Simulation summary

orthorhombic ordered PtGe₀.₅Si₀.₅ (No. 26), biaxial ε_∥ = +1.5%, (001) plane by PW91 -> near-Fermi-level density of states (DOS, window half-width ≈ 0.2 eV) 0.257 states/eV per atom
Zr2VC (P63/mmc) by PET-OMat-S (machine-learned potential) -> bulk modulus K 119 GPa
rhombohedral ordered AlTe₀.₂₅Se₀.₂₅S₀.₅ (No. 160) by PBE+D3(BJ) -> density 3.241 g/cm3, ⟨d_NN⟩ 2.438 angstrom, lattice constant a 3.724 angstrom, lattice constant c 48.45 angstrom, average Al-site bond length (4 nearest neighbors) 2.472 angstrom
BaNi2PAs (P4mm), spins alternating (110) planes by GGA-PBE (remark: doubtful) -> near-Fermi-level density of states (DOS, window half-width ≈ 0.4 eV) 0.709 states/eV per atom
InGa2AlP4 (Cm), at 1.5 GPa by HSE06@PBE -> computed minimum vertical band gap 2.203 eV
rhombohedral ordered BiSbS₁.₅Se₁.₅ (No. 160) by r2SCAN+D3(BJ) -> electron effective mass 0.21 m0
B2 NiAl by PBE+SOC (remark: without LO-TO splitting) -> highest Γ-point phonon frequency 289 cm⁻¹
triclinic Li₃Mn₂CoO₆ (No. 1) by PBE+U -> ΔE_f -2.02 eV atom⁻¹
orthorhombic ordered GaP₀.₂₅As₀.₇₅ (No. 38), biaxial ε_∥ = +1.5%, (001) plane by r2SCAN+rVV10 -> average volume per atom 22.2 A^3/atom
LaScO3 (P3m1) by GGA-PBEsol -> lattice constant a 3.679 angstrom, lattice constant c 5.780 angstrom, density 5.681 g/cm3, ⟨d_NN⟩ 2.180 angstrom, d_min(La–first shell) 2.333 angstrom, maximum distance from La to its first-shell neighbors 2.733 angstrom [experiment: LaScO3 (perovskite, Pnma): density 5.786 g/cm³ (from unit-cell volume)]
HfTi2ZrO8 (Pmm2) by GGA-PBEsol (remark: without LO-TO splitting) -> highest Γ-point phonon frequency 692 cm⁻¹
orthorhombic Fe₂Co₃Ni₃ (No. 47), biaxial ε_∥ = +4.5%, (001) plane by GGA-PBE -> maximum distance from Ni to its first-shell neighbors 2.609 angstrom, lattice strain perpendicular to the (001) planes -5.201 %
orthorhombic MnZn₃SeTe₃ (No. 38), at p = 1 GPa by GGA-PBEsol -> largest local spin magnetic moment μ_spin 4.103 Bohr magnetons
monoclinic ordered InP₀.₂As₀.₆Sb₀.₂ (No. 8) by PET-MAD-S 1.6 (machine-learned potential) -> bulk modulus K 55 GPa
CoNiCu (P3m1) by GGA-PBE -> average volume per atom 11.2 A^3/atom
monoclinic ordered NbWS₃.₅Se₀.₅ (No. 6), uniaxial strain ε = -1.2% along [100] by PBE+D3(BJ) -> E_strained − E_unstrained 1.579 meV per atom, uniaxial stress σ (positive in tension) -2.232 GPa
monoclinic ordered PbZr₀.₅Hf₀.₅O₃ (No. 8) by GGA-PBE -> ΔE_f -2.55 eV atom⁻¹
Ni8Ge5Si3 (Pm) by GGA-PBE -> computed band gap 0.00 eV
In2PAs (Pmm2), +4.5% biaxial strain in the (001) plane by PET-OMAD-S (machine-learned potential) -> E_strained − E_unstrained 22.76 meV per atom, mean biaxial stress (tension positive) 2.856 GPa
gamma-GaSe (R3m) by HSE06@PBE (remark: doubtful: the step to a band edge, which was taken from another method's bands, may not hold here) -> computed band gap 1.37 eV [experiment: band gap 2.01 eV (295 K, photoluminescence peak)]
tetragonal YInN₂ (No. 129), uniaxial strain ε = -0.8% along [110] by GGA-PBE -> lattice constant a 3.432 angstrom, lattice constant c 9.445 angstrom, density 6.920 g/cm3, ⟨d_NN⟩ 2.315 angstrom, d_min(In–first shell) 2.253 angstrom, maximum distance from In to its first-shell neighbors 2.438 angstrom
CaZn3O4 (P3m1) by GGA-PBEsol -> density 4.763 g/cm3, ⟨d_NN⟩ 2.005 angstrom, lattice constant a 3.346 angstrom, lattice constant c 21.59 angstrom, average Ca-site bond length (4 nearest neighbors) 2.167 angstrom
MoSeTe (P-6m2), +2.25% biaxial strain in the (0001) plane by rev-vdW-DF2 -> average volume per atom 23.8 A^3/atom
SrMg2Sb2 (P-3m1) by MACE-MPA-0 (machine-learned potential) -> ΔE_f -0.76 eV atom⁻¹